Simulation summary

formula; symmetry; case; experimental value; method; mean atomic volume [Å³ per atom]
NbRh; Pmma; +1% uniaxial strain along [010]; unstrained NbRh (Pmma): volume 15.25 Å³/atom (diffraction); DFT-PBEsol; 15.4